First-principles data

With DFT-PBE, we obtain for body-centered cubic Pb an electronic density of states near the Fermi level (within about 0.2 eV) of 0.604 states/eV per atom, an avg. Fermi velocity vF of 12.78 10⁵ m/s, a direction-averaged Drude plasma frequency of 9.232 eV and a ⟨ρλ⟩ (orientational average) of 7.843 10⁻¹⁶ Ω m². When Pb (Fm-3m) is measured, the plasma energy is 7.36 eV (from a Drude fit to permittivity).
Calculations on LaYTa2S8 (Cm) with HSE06+D3(BJ) yield a computed Eg (direct) of 1.308 eV.
With PET-OMat-S+D3(BJ) (machine-learned potential), we obtain for CuPt-type In0.5Al0.5P (uniaxially strained by +1.5% along [11-20]) an E(ε) − E(0) of 1.475 meV atom⁻¹ and a uniaxial tensile stress (negative in compression) of 1.390 GPa.
With PBE+D3, we obtain for GaAl2NP2 (I-4m2) a mean atomic volume of 16.4 Å^3/atom.
Calculations on wurtzite CdSe with HSE06@PBE yield a computed Eg (direct) of 1.433 eV. Experiment gives it a band gap of 1.7 eV (bulk).
With PW91, we obtain for Cd4SiS6 (Cc) a computed band-gap energy of 1.56 eV. Experimentally, it has a band gap of 2.75 eV (monoclinic).
With vdW-DF-cx, we obtain for LiAgB2C2 (P-3m1) a computed band-gap energy of 0.00 eV.
With CHGNet 0.3.0 (machine-learned potential), we obtain for CuAu-I ordered In0.5Ga0.5As (P-4m2) (-0.8% (001) biaxial strain) an E(ε) − E(0) of 0.197 meV atom⁻¹ and an average in-plane stress (tensile positive) of -0.167 GPa.
Calculations on ordered Hf0.5Zr0.5Si (P2_1/c) (uniaxially strained by +3% along [001]) with PET-MAD-S 1.6 (machine-learned potential) yield a mean atomic volume of 17.6 Å^3/atom.
Calculations on IrSn2 (Fm-3m) with DFT-PBEsol yield an a of 6.337 Å, a density of 11.21 g/cc, an average nearest-neighbour interatomic distance of 2.744 Å, a smallest first-neighbour distance of iridium of 2.744 Å and a distance from Ir to its farthest first-shell neighbor of 2.744 Å. Experimentally, IrSn2 (Fm-3m) has a = 6.34 Å (cF12).
Calculations on NiTiSb (F-43m) with AM05 yield a mean atomic volume of 16.8 Å^3/atom. As measured, it has a volume of 16.87 Å³/atom (diffraction).
With DFT-PBEsol, we obtain for 4H-GeC a mean atomic volume of 11.9 Å^3/atom.
Calculations on CoIr2NiSi4 (Pm) with MACE-MPA-0 (machine-learned potential) (remark: without LO-TO splitting) yield a highest optical phonon frequency at Γ of 409 1/cm.
Calculations on YLuO3 (R3c) (+0.75% uniaxial strain along [11-20]) with DFT-PBE (remark: doubtful: it includes the strain energy of another functional's geometry) yield an E(ε) − E(0) of -0.305 meV atom⁻¹.
With MACE-MPA-0 (machine-learned potential), we obtain for BaSr2Sn3O9 (P4/mmm) a formation energy of -2.34 eV atom⁻¹.
With DFT-PBE, we obtain for Ge2SSe (R-3m) a lowest q = 0 optical phonon frequency ν_opt (minus sign if imaginary) of -104.4 1/cm.
With SevenNet-l3i5 (machine-learned potential), we obtain for Pt2Pd4GeSi2 (Amm2) a mean atomic volume of 15.0 Å^3/atom.
With DFT-PBEsol, we obtain for CoPdCu (P-3m1) a density of 10.29 g/cc, an average nearest-neighbour interatomic distance of 2.549 Å, an a of 2.607 Å, a length of lattice vector c of 12.55 Å and a mean Cu-site bond distance (CN = 12) of 2.589 Å.
Calculations on ordered Sn0.375Si0.125Ge0.5 (Cm) (-0.5% (001) biaxial strain) with DFT-PBEsol yield a mean atomic volume of 26.5 Å^3/atom.
With DFT-PBE, we obtain for Hf5Nb3N8 (P2/m) (uniaxially strained by -1% along [100]) a computed band-gap energy of 0.00 eV.
With DFT-PBE, we obtain for ordered Zr0.4Ti0.6N (C2/m) (uniaxially strained by +1.2% along [001]) a computed band-gap energy of 0.00 eV.
With revPBE+D3(BJ), we obtain for a nanosheet of ordered InSe0.5S0.5 a computed Eg (direct) of 1.924 eV.
With PBE+D3(BJ), we obtain for TaMoAs2Cl2 (Cm) (+1.2% uniaxial strain along [001]) a mean atomic volume of 18.6 Å^3/atom.
With DFT-PBEsol, we obtain for Ca2Ti2MnO8 (C2/m) (-1% biaxial strain in the (001) plane) a magnetic moment of 0.23 μ_B/atom.